[r2SCAN+rVV10] Fr2TeSe8 [P-1]: volume = 35 Å³ per atom
[r2SCAN+rVV10] InHS [C2/m]: volume = 22 Å³ per atom
[r²SCAN] Ra4Au [Pm-3m]: volume = 62 Å³ per atom
[r²SCAN] Na2C2 [Immm]: volume = 18 Å³ per atom [observed: volume 18.05 Å³/atom (diffraction)]
[r2SCAN+rVV10] Ti2CCl2 [R-3m]: volume = 15 Å³ per atom
[r²SCAN] Rh5GaAl2 [Pbam]: volume = 14 Å³ per atom
[r²SCAN] Nd2Fe2Si2C [C2/m]: volume = 17 Å³ per atom
[r²SCAN] CaAu8Sb3 [P1]: volume = 21 Å³ per atom
[r²SCAN] ScZr2 [C2/m]: volume = 24 Å³ per atom
[r²SCAN] Ti4Ir2Pd3 [C2/m]: volume = 15 Å³ per atom
[r2SCAN+rVV10] La5SeS4 [Immm]: volume = 26 Å³ per atom
[r²SCAN] Mg3ZnGa4 [C2/m]: volume = 19 Å³ per atom
[r2SCAN+rVV10] GaSnI2Cl [Cmcm]: volume = 34 Å³ per atom
[r²SCAN] Ni3Au2Ga8 [Cmmm]: volume = 16 Å³ per atom
[r²SCAN] Y2Ru2Al [Immm]: volume = 20 Å³ per atom
[r²SCAN] AmVO4 [Fddd]: volume = 14 Å³ per atom
[r²SCAN] Sc2NbN3 [Pnma]: volume = 11 Å³ per atom
[r²SCAN] Nb4SiSe8 [R3m]: volume = 22 Å³ per atom
[r²SCAN] Sr2Pt4Zn3Ga [P-4m2]: volume = 19 Å³ per atom
[r2SCAN+rVV10] C4H8AgN3S [P21/m]: volume = 11 Å³ per atom
[r²SCAN] Ni3PtGa2 [Cmmm]: volume = 12 Å³ per atom
[r²SCAN] Hf2AuSi2 [P4/mbm]: volume = 17 Å³ per atom
[r²SCAN] ZnIn3Ga3Ge2 [P-62m]: volume = 21 Å³ per atom
[r2SCAN+rVV10] C5H14AsF3O2P2 [P-1]: volume = 9 Å³ per atom [observed: volume 9.89 Å³/atom (120 K, diffraction)]